Computed values

Experimentally, GaLiS2 (Pna21) has a volume of 20.01 Å³/atom (diffraction). With r2SCAN, we obtain for GaLiS2 in Pna2_1 a V/N of 20.1 Å³/atom.

With HSE06, we obtain for Hg3AsS4Cl in P6_3mc a V/N of 26.5 Å³/atom.